First-principles data

[MGGAC] GaAl₂N₂P in Cm: calculated smallest direct gap = 0.803 eV
[HSE06 hybrid DFT] ZrSi₄C₅ in P3m1: calculated smallest direct gap = 1.685 eV
[DFT-LDA] TeS₂ (tellurium disulfide) in P3̄m1: calculated smallest direct gap = 0.511 eV
[r2SCAN+D3(BJ)] Ca₂SnO₄ (calcium orthostannate) in Pnma: calculated smallest direct gap = 3.068 eV [measured: Ca2SnO4 (Pbam): band gap 5.05 eV]
[MS0] Cu₂SiS₃ in Imm2, (010)-plane biaxial strain: -0.75%: calculated smallest direct gap = 0.621 eV [measured: unstrained Cu2SiS3 (Cc): band gap 2.56 eV (powder)]
[HSE06 hybrid DFT] cadmium zinc oxide CdZn₅O₆ in P3m1: calculated smallest direct gap = 1.717 eV
[HSE06 hybrid DFT] ScInN2 in I41/amd, at 5 GPa: calculated smallest direct gap = 2.996 eV
[HSE06+D3(BJ)] Sn2ZrSe6 in R-3, -3.6% biaxial strain in the (0001) plane: calculated smallest direct gap = 1.300 eV, strain energy = 27.44 meV per atom, average in-plane stress (tensile positive) = -5.232 GPa